DFT results

compound; symmetry; case; lab value; functional; remark; result
Be3CdO4; Pm; Ag substituting for Cd, 1 in 4; -; DFT (PBEsol); -; "net spin magnetisation per cell 1 μB; highest spin magnetic moment among all atomic sites 0.309 μB"
rhombohedral Mg4SiGe; R-3m; neutral Ge on the Mg site (next to 3 Ge and 1 Si), 24-atom supercell under +1.6% (0001) biaxial strain ({111} of the parent cubic lattice), pure-element chemical potentials; -; DFT (PBE); -; formation enthalpy 1.08 eV
ZrSiC2; P3m1; (11-20) surface, 5.0 Å film; -; DFT (LDA); doubtful: it includes the strain energy of another functional's geometry; E_surf 1.97 J/m²
monoclinic TiAu4; C2/m; -; -; DFT (PBE); doubtful; mean density of states in a window of roughly ±0.4 eV centred on E_F 0.487 states/eV per atom
tetragonal CoNiH2; P4/mmm; -; -; vdW-DF-cx; -; "mean density of states in a window of roughly ±0.4 eV centred on E_F 0.790 states/eV per atom; spin polarization near the Fermi level -50.47 %; highest spin magnetic moment among all atomic sites 0.880 μB"
monoclinic NaNO3; C2/c; Si substitutional on N, 1 out of 6; -; DFT (PBEsol); -; "lattice parameter a 8.977 Å; b-axis lattice constant 5.174 Å; cell length c 6.263 Å; average of the 3 shortest interatomic distances from the doping site 1.575 Å; change in average atomic volume 3.198 %"
trigonal PbSi3C4; P3m1; Ga substitutional on Pb, 1 out of 4; -; DFT (PBE); -; "lattice parameter a 3.206 Å; cell length c 10.74 Å; average of the 4 shortest interatomic distances from the doping site 2.019 Å; change in average atomic volume -3.042 %"
CaHfSi2; Amm2; (010) surface, 4.0 Å film; -; DFT (LDA); -; vacuum work function 3.84 eV
monoclinic HfZrTi2Ge2Si6; C2; -; -; DFT (PBEsol); -; enthalpy of formation -0.59 eV per atom
rhombohedral ScAlN2 (11-20) surface; R-3m; 9.1 Å thick film; -; PET-OMat-S (machine-learned potential); -; E_surf 2.46 J/m²
monoclinic Ta2PdS6; C2/m; neutral H interstitial, 27-atom supercell, elemental reference states; -; SevenNet-l3i5 (machine-learned potential); doubtful: it includes the strain energy of another functional's geometry; formation enthalpy 0.28 eV
demicheleite-(I) (BiSI); -; (010) surface, 4.2 Å thick film; BiSI (Pnma): electron affinity 4.3 eV (film, nanostructure, UPS ionisation energy minus optical gap); PW91; -; E_vac − E_CBM 4.15 eV
tetragonal Bi2ZnS4; I-42d; -; -; PBE+D3; -; cell volume per atom 26.1 Å³/atom
trigonal Ti2Co2NiSi4 (11-20) surface; P3m1; 5.6 Å thick film; -; DFT (PBEsol); -; vacuum work function 4.51 eV
tetragonal GaPO4 (100) surface; I-4; 7.4 Å thick film; -; MACE-MPA-0 (machine-learned potential); -; E_surf 0.87 J/m²
orthorhombic NbTi3O8; Cmmm; -; -; r2SCAN+rVV10; -; mean density of states in a window of roughly ±0.4 eV centred on E_F 0.498 states/eV per atom